Relaxed structures from a DFT study of K on Al's site in Y3Al5O12 (Ia-3d)

They can include metastable forms and reference structures, such as a clean host or a free molecule. Learned potentials proposed many of the starting structures, and made any amorphous part.

A periodic cell (Al19KO48Y12, charge -2), relaxed in r2SCAN with forces of up to 0.17 eV/Å left:
80
Lattice="6.0052 6.0052 -6.0052 6.0052 6.0052 6.0052 6.0052 -6.0052 -6.0052" pbc="T T T"
O 11.635 0.881 -9.855
Al 10.496 0.037 -8.887
O 13.263 2.453 -8.622
O 9.306 1.219 -8.327
Al 12.011 2.997 -7.528
O 8.447 3.406 -7.192
O 7.776 -0.42 -6.611
O 6.889 -3.854 -6.385
O 11.41 1.768 -6.424
O 12.6 4.206 -6.375
Y 14.998 4.508 -6.058
Al 9.005 -1.522 -6.008
Al 6.007 -0.001 -6.008
Y 8.981 1.493 -6.002
Al 9.133 4.488 -5.969
K 6.008 5.997 -6.006
O 6.68 1.729 -5.636
O 10.213 -0.367 -5.421
O 13.743 6.375 -5.334
O 8.166 5.625 -5.121
O 8.461 -2.613 -4.756
O 14.411 2.639 -4.783
O 9.693 3.296 -4.789
Y 6.054 -2.988 -4.515
Al 5.968 2.878 -4.489
Y 12.018 2.976 -4.512
O 12.382 0.673 -4.276
O 6.373 -0.588 -4.209
O 11.595 5.402 -4.237
O 8.647 1.222 -3.608
O 15.419 4.819 -3.565
O 9.401 7.258 -3.554
O 7.193 3.562 -3.409
O 13.235 8.404 -3.368
O 4.788 2.318 -3.297
Al 3.004 -3.002 -3.003
Y 10.517 -0.054 -3.021
Y 4.51 -0.006 -2.977
Al 7.529 0 -3.001
Al 3.004 3.003 -3.003
Al 9.01 3.002 -3.005
Al 10.489 6.003 -3.009
Y 13.507 6.01 -3.029
Y 7.506 6.056 -2.982
O 13.23 3.683 -2.707
O 4.785 -2.401 -2.641
O 10.826 2.438 -2.601
O 8.618 -1.254 -2.455
O 2.598 1.186 -2.441
O 9.373 4.781 -2.4
O 6.426 0.601 -1.771
O 11.643 6.592 -1.8
O 5.638 5.334 -1.731
Y 6.003 3.03 -1.496
Al 12.049 3.122 -1.517
Y 11.959 8.988 -1.498
O 9.556 8.617 -1.256
O 8.329 2.704 -1.22
O 3.608 3.364 -1.222
O 9.858 0.376 -0.884
O 4.278 -0.372 -0.675
O 7.805 6.374 -0.587
O 11.339 4.275 -0.372
Al 6.007 0 -0.001
Y 3.023 1.492 0.05
Al 8.891 1.515 -0.039
Y 9.037 4.512 -0.008
Al 6.006 6.004 0
Al 9.015 7.529 0
O 5.421 1.798 0.365
O 6.612 4.236 0.415
O 11.128 9.85 0.378
O 10.243 6.423 0.603
O 9.574 2.599 1.184
Al 6.01 3.008 1.519
O 8.713 4.786 2.319
O 4.755 3.55 2.609
Al 7.523 5.966 2.88
Al 3.004 3.002 2.999
O 6.385 5.12 3.848

A periodic cell (Al19KO48Y12), relaxed in r2SCAN with forces of up to 0.21 eV/Å left:
80
Lattice="6.0052 6.0052 -6.0052 6.0052 6.0052 6.0052 6.0052 -6.0052 -6.0052" pbc="T T T"
O 11.199 0.762 -10.34
Al 14.985 2.994 -8.978
Al 10.379 -0.012 -8.925
O 13.163 2.369 -8.714
O 9.289 1.238 -8.374
Al 12.004 3.008 -7.538
O 8.42 3.456 -7.181
O 7.754 -0.408 -6.647
O 11.383 1.779 -6.466
O 12.619 4.189 -6.377
O 6.913 -3.793 -6.296
Al 12.032 0.04 -6.127
Al 8.963 -1.523 -6.043
Y 8.961 1.507 -6.046
Al 9.182 4.483 -5.947
Y 15.06 4.465 -5.895
O 6.67 1.734 -5.656
O 10.229 -0.375 -5.554
O 13.753 6.338 -5.392
O 16.255 6.485 -5.448
O 8.206 5.604 -5.08
O 14.416 2.619 -4.783
O 9.715 3.265 -4.774
O 8.447 -2.497 -4.684
Y 6.03 -2.848 -4.535
Al 5.988 2.881 -4.493
Y 12.006 2.967 -4.522
O 12.393 0.693 -4.393
O 6.382 -0.577 -4.193
O 11.591 5.398 -4.245
O 8.671 1.168 -3.651
O 15.331 4.748 -3.521
O 9.373 7.248 -3.523
O 7.233 3.5 -3.366
O 13.241 8.416 -3.405
Y 10.52 -0.179 -3.346
O 4.774 2.338 -3.314
Al 2.982 -2.906 -2.967
Y 4.486 0.026 -2.972
Al 7.541 0.005 -2.964
Al 9.055 2.906 -2.976
Al 2.963 2.961 -2.963
Y 7.567 5.934 -3.041
Al 10.486 5.992 -3.017
Y 13.444 5.992 -3.006
O 13.185 3.653 -2.703
O 4.777 -2.35 -2.608
O 10.837 2.275 -2.538
O 2.532 1.193 -2.41
O 9.381 4.738 -2.414
O 8.72 -1.135 -2.271
O 5.667 5.434 -1.903
O 6.406 0.623 -1.781
O 11.615 6.615 -1.809
Y 6.004 2.968 -1.505
Al 12.041 3.08 -1.499
Y 11.922 8.963 -1.532
O 8.455 2.555 -1.159
O 3.612 3.337 -1.2
O 9.529 8.648 -1.239
O 4.282 -0.348 -0.662
O 7.815 6.379 -0.673
O 11.332 4.294 -0.408
Al 6.017 -0.017 -0.022
Y 9.048 4.55 -0.032
Al 12.001 6.025 -0.012
Al 9.002 7.517 -0.019
Y 3.073 1.517 0.135
Al 8.872 1.614 0.266
O 6.592 4.248 0.328
O 5.442 1.789 0.368
O 11.211 9.917 0.37
O 10.241 6.433 0.589
O 9.575 2.814 1.283
Al 6.016 3.032 1.49
O 8.707 4.856 2.31
O 4.706 3.499 2.551
Al 7.5 6.006 2.796
O 6.309 5.051 3.602
K 6.296 5.96 5.669

A periodic cell (Al19KO48Y12, charge +2), relaxed in r2SCAN with forces of up to 0.19 eV/Å left:
80
Lattice="6.0052 6.0052 -6.0052 6.0052 6.0052 6.0052 6.0052 -6.0052 -6.0052" pbc="T T T"
O 11.2 0.74 -10.405
Al 10.371 0.011 -8.954
O 13.118 2.454 -8.775
Al 14.859 2.939 -8.782
O 9.256 1.243 -8.385
Al 11.976 3.05 -7.526
O 8.359 3.449 -7.156
O 7.754 -0.456 -6.608
O 11.384 1.812 -6.466
O 12.649 4.195 -6.373
Al 9.059 -1.503 -6.157
Al 12.035 0.083 -6.162
O 7.15 -3.535 -6.106
Al 5.993 -0.034 -5.978
Y 8.947 1.509 -6.044
Al 12.039 5.969 -6.021
Al 9.161 4.462 -5.923
Y 15.107 4.478 -5.857
O 10.238 -0.313 -5.592
O 6.655 1.702 -5.614
O 13.76 6.328 -5.377
O 8.169 5.622 -5.117
O 14.427 2.62 -4.768
O 9.711 3.247 -4.744
O 9.144 -2.52 -4.598
Y 5.75 -2.902 -4.507
Al 5.992 2.902 -4.484
Y 12.027 2.988 -4.516
O 12.382 0.696 -4.397
O 6.403 -0.689 -4.188
O 11.576 5.405 -4.23
O 8.622 1.178 -3.617
O 15.338 4.755 -3.534
O 7.228 3.521 -3.361
O 9.379 7.273 -3.446
O 13.135 8.417 -3.368
Y 10.482 0 -3.344
O 4.764 2.314 -3.339
Y 7.546 5.894 -3.071
Y 4.453 0.01 -2.971
Al 7.511 -0.033 -2.953
Al 9.038 2.92 -2.959
Al 10.487 5.982 -2.973
Y 13.432 5.981 -3.011
O 13.216 3.661 -2.691
O 4.704 -2.355 -2.572
O 10.912 2.228 -2.455
O 2.448 1.138 -2.385
O 9.37 4.725 -2.416
O 8.714 -1.187 -2.302
O 5.657 5.473 -1.927
O 6.381 0.605 -1.782
O 11.622 6.585 -1.761
Y 6.012 2.949 -1.534
Al 12.137 3.112 -1.437
Y 11.965 8.898 -1.421
O 8.446 2.547 -1.175
O 3.659 3.297 -1.241
O 9.601 8.649 -1.187
O 7.821 6.421 -0.697
O 4.288 -0.385 -0.64
O 11.276 4.252 -0.391
Y 8.996 4.55 -0.061
Al 9.016 7.503 0.023
Y 3.169 1.448 0.128
Al 8.858 1.594 0.229
O 6.606 4.272 0.274
O 5.463 1.789 0.375
O 11.303 9.998 0.371
O 10.29 0.505 0.459
O 10.232 6.391 0.623
O 9.487 2.784 1.302
Al 6.061 3.07 1.428
O 4.461 3.683 2.177
O 8.672 4.815 2.311
Al 7.444 5.927 2.769
Al 8.971 8.947 3.031
Al 8.917 3.087 3.067
O 6.17 4.868 3.462
K 6.366 6.12 5.479

A periodic cell (Al19KO48Y12, charge +4), relaxed in r2SCAN with forces of up to 0.20 eV/Å left:
80
Lattice="6.0052 6.0052 -6.0052 6.0052 6.0052 6.0052 6.0052 -6.0052 -6.0052" pbc="T T T"
O 11.616 0.912 -9.869
Al 10.444 0.105 -8.883
O 13.283 2.609 -8.626
O 9.206 1.273 -8.347
Al 11.989 3.039 -7.519
O 8.294 3.532 -7.15
O 7.793 -0.447 -6.657
O 11.402 1.775 -6.448
O 12.601 4.229 -6.379
Al 9.012 -1.515 -6.056
Al 6.073 -0.097 -6.003
Al 11.992 0.012 -6.02
Y 8.959 1.514 -6.04
Y 14.884 4.508 -5.953
Al 9.182 4.554 -5.879
O 6.69 1.649 -5.708
O 10.189 -0.363 -5.399
K 6.372 5.296 -5.373
O 13.767 6.29 -5.371
O 8.443 -2.735 -4.873
O 14.401 2.651 -4.874
O 9.651 3.283 -4.8
O 8.64 5.908 -4.76
Al 5.871 2.698 -4.573
Y 11.957 2.994 -4.574
Y 5.909 -3.024 -4.465
O 12.344 0.668 -4.255
O 11.561 5.386 -4.28
O 6.436 -0.658 -4.185
O 8.598 1.22 -3.604
O 15.448 4.829 -3.643
O 7.103 3.532 -3.539
O 4.731 2.277 -3.343
Y 10.46 0.097 -3.217
Al 8.924 -2.744 -3.115
Al 15.031 3.026 -3.056
Al 3.005 -2.913 -2.951
Y 4.535 -0.041 -3.019
Al 8.904 3.001 -3.026
Al 10.447 5.876 -3.033
Y 13.478 5.893 -3.001
Al 7.494 0.03 -2.944
Y 7.453 6.213 -2.781
O 9.464 7.447 -2.845
O 10.694 2.444 -2.661
O 13.205 3.605 -2.716
O 4.753 -2.382 -2.617
O 2.609 1.267 -2.445
O 9.282 4.745 -2.351
O 8.733 -1.108 -2.283
O 6.364 0.623 -1.765
O 11.663 6.475 -1.836
O 5.603 5.391 -1.744
Y 5.97 3.074 -1.584
Al 11.917 3.118 -1.636
Y 12.035 8.761 -1.587
O 9.695 8.221 -1.543
O 3.613 3.418 -1.293
O 11.665 0.588 -1.199
O 8.226 2.636 -1.088
O 4.247 -0.379 -0.752
O 12.484 1.653 -0.645
O 7.805 6.399 -0.546
O 11.433 4.167 -0.352
Y 3.104 1.506 -0.224
Y 9.056 4.53 -0.06
Al 5.956 -0.017 -0.044
Al 9.071 7.463 0.048
O 10.889 9.513 0.143
O 5.332 1.808 0.36
O 6.576 4.264 0.362
Al 8.238 1.917 0.541
O 10.294 6.352 0.601
O 9.598 2.705 1.258
Al 5.859 3.105 1.437
O 7.247 2.372 2.301
O 8.604 4.816 2.386
O 4.764 3.7 2.66
Al 7.559 6.107 2.844
O 6.48 5.511 4.217

A periodic cell (Al19KO48Y12, charge -1, atomic moments summing to 0.9 μB), relaxed in r2SCAN:
80
Lattice="6.0052 6.0052 -6.0052 6.0052 6.0052 6.0052 6.0052 -6.0052 -6.0052" pbc="T T T"
O 11.647 0.878 -9.872
Al 10.497 0.036 -8.89
O 13.264 2.449 -8.61
O 9.313 1.221 -8.334
Al 12.002 2.997 -7.522
O 8.433 3.413 -7.192
O 7.774 -0.416 -6.613
O 6.89 -3.86 -6.37
O 11.406 1.766 -6.42
O 12.599 4.206 -6.376
Y 14.974 4.499 -6.05
Al 9.005 -1.519 -6.018
Al 6.007 -0.002 -6.007
Y 8.986 1.495 -6.006
Al 9.13 4.489 -5.97
K 6.01 6 -6.005
O 6.673 1.734 -5.638
O 10.213 -0.37 -5.422
O 13.748 6.373 -5.342
O 8.152 5.639 -5.126
O 8.462 -2.606 -4.754
O 14.407 2.634 -4.779
O 9.686 3.305 -4.785
Y 6.042 -2.966 -4.497
Al 5.969 2.88 -4.492
Y 12.013 2.976 -4.512
O 12.379 0.663 -4.271
O 6.377 -0.587 -4.209
O 11.598 5.399 -4.24
O 8.641 1.227 -3.611
O 15.428 4.818 -3.58
O 9.408 7.257 -3.553
O 7.191 3.577 -3.417
O 13.239 8.4 -3.372
O 4.785 2.325 -3.307
Al 3.004 -3.003 -3.003
Y 4.513 -0.002 -2.977
Al 7.524 0.008 -3
Y 10.502 -0.041 -3.044
Al 3.004 3.002 -3.004
Al 9.009 3.002 -3.004
Y 7.515 6.049 -2.962
Al 10.496 5.994 -3.01
Y 13.508 6.005 -3.031
O 13.234 3.677 -2.701
O 4.78 -2.397 -2.634
O 10.827 2.427 -2.592
O 8.613 -1.253 -2.456
O 2.59 1.185 -2.427
O 9.377 4.778 -2.397
O 6.422 0.605 -1.769
O 11.643 6.589 -1.8
O 5.64 5.34 -1.737
Y 6.007 3.026 -1.498
Al 12.05 3.12 -1.517
Y 11.974 8.966 -1.509
O 9.557 8.609 -1.255
O 8.335 2.698 -1.223
O 3.612 3.369 -1.229
O 9.873 0.365 -0.878
O 4.272 -0.369 -0.666
O 7.806 6.374 -0.586
O 11.347 4.268 -0.37
Al 6.008 -0.001 -0.002
Y 3.046 1.506 0.04
Al 8.892 1.515 -0.037
Y 9.033 4.509 -0.002
Al 6.007 6.004 -0.001
Al 9.015 7.522 0.01
O 5.422 1.798 0.367
O 6.613 4.237 0.412
O 11.127 9.859 0.363
O 10.246 6.419 0.604
O 9.586 2.592 1.185
Al 6.019 3.006 1.514
O 8.706 4.783 2.327
O 4.755 3.553 2.602
Al 7.521 5.967 2.882
Al 3.004 3.003 3.001
O 6.37 5.123 3.862

A periodic cell (Al19KO48Y12, charge +1, atomic moments summing to 0.9 μB), relaxed in r2SCAN with forces of up to 0.28 eV/Å left:
80
Lattice="6.0052 6.0052 -6.0052 6.0052 6.0052 6.0052 6.0052 -6.0052 -6.0052" pbc="T T T"
O 11.209 0.742 -10.37
Al 10.38 -0.01 -8.94
Al 14.951 2.991 -8.924
O 13.156 2.403 -8.74
O 9.288 1.238 -8.38
Al 12.005 3.02 -7.531
O 8.396 3.456 -7.172
O 7.756 -0.42 -6.641
O 11.39 1.788 -6.464
O 12.64 4.19 -6.376
O 6.993 -3.713 -6.232
Al 9.001 -1.516 -6.095
Al 12.037 0.052 -6.145
Y 8.957 1.516 -6.054
Al 12.035 5.981 -6.028
Al 9.173 4.478 -5.938
Y 15.08 4.469 -5.881
O 10.234 -0.356 -5.57
O 6.663 1.719 -5.643
O 16.274 6.49 -5.485
O 13.762 6.337 -5.39
O 8.188 5.618 -5.099
O 14.42 2.616 -4.782
O 9.716 3.261 -4.762
O 8.606 -2.51 -4.69
Y 5.895 -2.872 -4.512
Al 5.994 2.892 -4.492
Y 12.016 2.975 -4.522
O 12.382 0.683 -4.394
O 6.389 -0.626 -4.192
O 11.595 5.398 -4.243
O 8.651 1.172 -3.647
O 15.336 4.746 -3.531
O 9.394 7.263 -3.503
Y 10.489 -0.094 -3.359
O 7.235 3.51 -3.368
O 13.218 8.412 -3.389
O 4.769 2.327 -3.331
Y 7.561 5.925 -3.056
Al 2.962 -2.915 -2.95
Y 4.475 0.024 -2.967
Al 7.528 -0.007 -2.962
Al 9.048 2.913 -2.972
Al 10.494 5.984 -3.007
Y 13.451 5.984 -3.011
O 13.196 3.653 -2.7
O 4.755 -2.353 -2.586
O 10.86 2.247 -2.506
O 2.493 1.166 -2.406
O 9.381 4.734 -2.418
O 8.721 -1.149 -2.289
O 5.667 5.444 -1.914
O 6.398 0.618 -1.784
O 11.621 6.598 -1.795
Y 6.008 2.962 -1.527
Al 12.068 3.093 -1.487
Y 11.927 8.911 -1.485
O 8.458 2.554 -1.164
O 3.633 3.318 -1.223
O 9.559 8.649 -1.228
O 4.289 -0.361 -0.651
O 7.82 6.393 -0.686
O 11.318 4.275 -0.401
Y 9.031 4.549 -0.046
Al 12.002 6.001 0.001
Al 9.01 7.512 -0.011
Y 3.126 1.493 0.142
Al 8.875 1.609 0.254
O 6.608 4.256 0.304
O 5.458 1.792 0.369
O 11.259 9.951 0.359
O 10.239 6.415 0.595
O 9.564 2.803 1.291
Al 6.052 3.042 1.464
O 8.697 4.834 2.308
O 4.684 3.574 2.468
Al 7.486 5.974 2.77
Al 8.969 8.956 3.033
O 6.263 4.964 3.553
K 6.331 6.026 5.577

A periodic cell (Al19KO48Y12, charge +3, atomic moments summing to 0.9 μB), relaxed in r2SCAN with forces of up to 0.17 eV/Å left:
80
Lattice="6.0052 6.0052 -6.0052 6.0052 6.0052 6.0052 6.0052 -6.0052 -6.0052" pbc="T T T"
O 11.214 0.725 -10.407
Al 10.374 0.009 -8.952
O 13.129 2.458 -8.769
Al 14.869 2.95 -8.783
O 9.26 1.244 -8.389
Al 11.981 3.051 -7.525
O 8.35 3.448 -7.161
O 7.752 -0.446 -6.604
O 11.383 1.813 -6.468
O 12.65 4.199 -6.372
Al 9.058 -1.499 -6.159
Al 12.034 0.081 -6.162
O 7.153 -3.538 -6.117
Al 5.989 -0.038 -5.983
Y 8.963 1.51 -6.05
Al 12.037 5.977 -6.017
Al 9.162 4.449 -5.927
Y 15.046 4.488 -5.865
O 10.238 -0.313 -5.592
O 6.637 1.716 -5.621
O 13.758 6.336 -5.378
O 8.167 5.617 -5.12
O 14.429 2.622 -4.777
O 9.71 3.244 -4.745
O 9.142 -2.519 -4.601
Y 5.764 -2.903 -4.506
Al 6.005 2.886 -4.455
Y 12.023 2.985 -4.512
O 12.38 0.696 -4.401
O 6.404 -0.685 -4.189
O 11.579 5.404 -4.234
O 8.615 1.181 -3.628
O 15.35 4.75 -3.547
O 7.232 3.538 -3.363
O 9.382 7.273 -3.446
O 13.143 8.416 -3.381
Y 10.479 0.004 -3.347
O 4.76 2.313 -3.339
Y 7.549 5.912 -3.055
Y 4.459 0.013 -2.979
Al 7.511 -0.031 -2.951
Al 9.039 2.923 -2.963
Al 10.492 5.978 -2.977
Y 13.439 5.974 -3.016
O 13.218 3.664 -2.695
O 4.707 -2.351 -2.569
O 10.911 2.224 -2.455
O 2.444 1.13 -2.389
O 9.371 4.727 -2.418
O 8.716 -1.184 -2.295
O 5.66 5.47 -1.924
O 6.377 0.602 -1.78
O 11.628 6.586 -1.767
Y 6.014 2.953 -1.534
Y 11.996 8.88 -1.476
Al 12.133 3.113 -1.445
O 8.448 2.546 -1.181
O 3.654 3.299 -1.247
O 9.632 8.652 -1.183
O 7.826 6.427 -0.702
O 4.283 -0.39 -0.633
O 11.281 4.25 -0.391
Y 9.003 4.549 -0.074
Al 9.025 7.501 0.023
Y 3.178 1.462 0.114
Al 8.864 1.591 0.219
O 6.615 4.277 0.271
O 5.46 1.795 0.372
O 11.297 9.986 0.372
O 10.303 0.489 0.458
O 10.237 6.389 0.625
O 9.497 2.777 1.299
Al 6.061 3.078 1.421
O 4.458 3.684 2.173
O 8.678 4.807 2.306
Al 7.443 5.921 2.753
Al 8.971 8.95 3.021
Al 8.928 3.081 3.068
O 6.171 4.857 3.448
K 6.378 6.136 5.453

A periodic cell (Al19KO48Y12, charge -2), relaxed in r2SCAN with forces of up to 0.28 eV/Å left:
80
Lattice="6.0052 6.0052 -6.0052 6.0052 6.0052 6.0052 6.0052 -6.0052 -6.0052" pbc="T T T"
O 11.614 0.573 -10.25
Al 10.509 -0.002 -9.01
O 13.125 2.44 -8.647
O 9.407 1.24 -8.436
Al 11.94 3.003 -7.525
O 8.429 3.362 -7.219
O 7.891 -0.364 -6.571
O 12.691 4.19 -6.521
O 6.585 -4.217 -6.369
O 11.353 1.819 -6.357
Al 9.077 -1.485 -6.007
Al 6.091 0.048 -5.986
Al 12.005 0.019 -5.998
Y 8.992 1.509 -5.982
Al 9.006 4.5 -5.994
Y 15 4.495 -6.032
Al 12.099 5.954 -6.03
O 6.685 1.813 -5.495
O 7.742 5.58 -5.456
O 10.262 -0.351 -5.367
O 13.896 6.369 -5.445
O 8.327 -2.489 -4.819
O 14.434 2.642 -4.796
O 9.577 3.412 -4.732
Y 6.019 -2.978 -4.522
Al 5.936 3.001 -4.489
Y 12.05 3.024 -4.508
O 12.084 5.152 -4.396
O 6.358 -0.592 -4.206
O 12.383 0.6 -4.207
O 8.937 7.396 -3.855
O 8.653 1.201 -3.598
O 15.41 4.764 -3.58
O 4.752 2.362 -3.354
O 7.123 3.565 -3.367
O 13.275 8.455 -3.429
Al 8.919 -2.98 -3.054
Y 4.491 0 -3.005
Al 7.506 -0.001 -3.005
Y 10.518 -0.001 -3.005
Al 3.009 2.992 -2.984
Al 8.923 2.98 -2.955
Y 7.49 6.003 -3.003
K 10.509 6.005 -3.017
Y 13.529 6.005 -3
O 4.752 -2.364 -2.656
O 10.78 2.436 -2.618
O 13.277 3.553 -2.579
O 8.653 -1.202 -2.412
O 2.631 1.201 -2.402
O 8.945 4.616 -2.157
O 6.359 0.591 -1.803
O 5.607 5.429 -1.764
O 12.072 6.851 -1.616
Y 6.019 2.975 -1.493
Al 12.013 3.015 -1.5
Y 12.049 8.978 -1.499
O 9.575 8.597 -1.278
O 8.329 2.49 -1.192
O 3.661 3.352 -1.185
O 4.235 -0.387 -0.566
O 10.263 0.348 -0.643
O 7.742 6.428 -0.554
O 11.44 4.277 -0.413
Y 2.964 1.506 0.021
Al 9.078 1.483 -0.004
Y 8.971 4.499 -0.029
Al 9.006 7.509 -0.016
Al 12.005 11.988 -0.013
O 11.354 10.189 0.348
O 5.436 1.725 0.411
O 6.585 4.212 0.358
O 10.239 6.39 0.564
O 9.665 2.651 1.18
Al 6.007 2.988 1.497
O 8.635 4.8 2.397
O 4.773 3.566 2.615
Al 9.013 3.011 2.979
Al 7.507 6.004 3.001
O 6.377 5.4 4.202

A periodic cell (Al19KO48Y12, atomic moments summing to 1.7 μB), relaxed in r2SCAN with forces of up to 0.26 eV/Å left:
80
Lattice="6.0052 6.0052 -6.0052 6.0052 6.0052 6.0052 6.0052 -6.0052 -6.0052" pbc="T T T"
O 11.619 0.587 -10.242
Al 10.498 -0.004 -9.014
O 13.164 2.434 -8.643
O 9.382 1.216 -8.421
Al 11.96 3.002 -7.519
O 8.415 3.361 -7.223
O 7.866 -0.409 -6.518
O 12.659 4.208 -6.48
O 6.6 -4.215 -6.38
O 11.378 1.803 -6.366
Al 9.097 -1.513 -6.003
Al 12.022 0.018 -6.006
Y 9.018 1.484 -6.017
Al 9.004 4.492 -5.998
Y 14.998 4.504 -6.03
Al 12.055 5.974 -6.004
Al 6.095 -0.012 -5.914
O 6.689 1.792 -5.51
O 13.859 6.381 -5.454
O 10.276 -0.375 -5.382
O 7.755 5.591 -5.433
O 8.344 -2.547 -4.789
O 14.423 2.645 -4.811
O 9.585 3.379 -4.765
Y 5.994 -3.008 -4.515
Al 5.945 3.005 -4.497
Y 12.024 3.068 -4.512
O 11.916 5.25 -4.326
O 6.368 -0.635 -4.175
O 12.395 0.61 -4.227
O 8.964 7.462 -3.899
O 8.647 1.173 -3.62
O 15.405 4.769 -3.611
O 4.759 2.372 -3.369
O 7.16 3.565 -3.378
O 13.254 8.436 -3.421
Y 13.525 5.965 -3.058
Al 8.944 -2.92 -2.989
Y 4.504 -0.017 -2.991
Al 7.502 -0.002 -2.981
Y 10.533 0.015 -3.017
Al 8.958 2.915 -3.033
Y 7.438 5.988 -3.027
K 10.449 6.208 -2.784
O 4.754 -2.395 -2.651
O 10.782 2.412 -2.632
O 13.264 3.57 -2.603
O 8.659 -1.189 -2.381
O 2.638 1.205 -2.429
O 9.014 4.56 -2.208
O 6.361 0.609 -1.786
O 5.62 5.414 -1.788
Y 6.002 2.976 -1.498
Al 12.009 3.014 -1.509
O 12.13 6.849 -1.544
Y 12.084 9.07 -1.503
O 9.608 8.572 -1.28
O 8.347 2.545 -1.221
O 3.644 3.351 -1.209
O 4.214 -0.385 -0.604
O 10.257 0.361 -0.634
O 7.78 6.395 -0.6
O 11.416 4.265 -0.408
Y 2.967 1.474 -0.109
Al 9.066 1.491 -0.009
Al 9.006 7.505 -0.006
Y 8.973 4.499 0.057
O 11.371 10.202 0.347
O 5.39 1.749 0.39
O 6.602 4.21 0.354
O 10.246 6.377 0.567
O 9.647 2.638 1.192
Al 6.002 2.989 1.488
O 8.64 4.791 2.396
O 4.779 3.573 2.629
Al 9.005 2.993 2.991
Al 7.511 6.008 2.98
Al 9.009 9.001 2.988
O 6.39 5.412 4.2
Al 6.001 5.997 5.989

A periodic cell (Al19KO48Y12, charge +2), relaxed in r2SCAN with forces of up to 0.17 eV/Å left:
80
Lattice="6.0052 6.0052 -6.0052 6.0052 6.0052 6.0052 6.0052 -6.0052 -6.0052" pbc="T T T"
O 11.623 0.628 -10.174
Al 10.439 0.01 -8.999
Al 9.001 2.993 -8.976
O 13.315 2.393 -8.658
O 9.303 1.196 -8.374
Al 12.04 2.982 -7.517
O 8.412 3.404 -7.202
O 7.804 -0.493 -6.484
O 6.594 -4.184 -6.378
O 11.492 1.711 -6.435
O 12.596 4.222 -6.376
Al 5.98 -5.976 -5.977
Al 6.049 0.038 -5.959
Y 8.982 1.426 -6.05
Al 9.057 -1.562 -5.931
Al 9.063 4.473 -5.925
Y 15.004 4.544 -5.909
O 6.687 1.818 -5.475
O 10.254 -0.402 -5.36
O 13.709 6.414 -5.393
O 7.82 5.668 -5.323
O 9.637 3.147 -4.877
O 14.39 2.615 -4.785
O 8.525 -2.768 -4.707
Y 5.985 -3.005 -4.515
Y 12.046 2.864 -4.532
Al 5.999 3.032 -4.441
O 11.499 5.238 -4.251
O 6.366 -0.633 -4.177
O 12.41 0.561 -4.238
O 10.049 5.303 -4.172
O 8.646 1.2 -3.598
O 15.337 4.805 -3.61
O 13.208 8.477 -3.372
O 4.77 2.431 -3.337
O 7.234 3.626 -3.311
Al 9.028 2.902 -3.089
Y 4.496 0.013 -3.021
Al 7.455 0.099 -3.005
Y 10.526 0.054 -2.958
Al 14.995 3.039 -3.016
Y 7.364 5.905 -2.981
K 10.195 7.172 -2.987
Al 8.88 -2.631 -2.886
O 9.542 4.803 -2.9
Y 13.413 6.017 -2.919
O 10.811 2.368 -2.65
O 13.198 3.629 -2.654
O 4.809 -2.447 -2.635
O 2.614 1.235 -2.426
O 8.578 -1.036 -2.293
O 6.341 0.702 -1.786
O 5.589 5.364 -1.803
O 11.947 6.806 -1.6
Y 5.983 3.004 -1.462
Al 11.978 3.053 -1.511
Y 12.144 9.058 -1.4
O 8.492 2.742 -1.234
O 3.596 3.37 -1.215
O 9.522 8.719 -1.206
O 4.205 -0.37 -0.655
O 7.875 6.302 -0.713
O 10.204 0.394 -0.553
O 11.342 4.245 -0.369
Y 2.912 1.476 -0.218
Al 5.984 0.018 -0.084
Al 8.972 1.534 0.008
Al 5.996 5.966 -0.001
Al 8.998 7.516 -0.004
Y 9.028 4.511 0.154
O 6.605 4.21 0.37
O 11.423 10.261 0.429
O 5.29 1.765 0.497
O 10.228 6.415 0.62
O 9.601 2.613 1.255
Al 5.971 3.058 1.541
O 8.66 4.797 2.416
O 4.737 3.637 2.713
Al 7.508 5.993 3.011
O 6.391 5.453 4.259
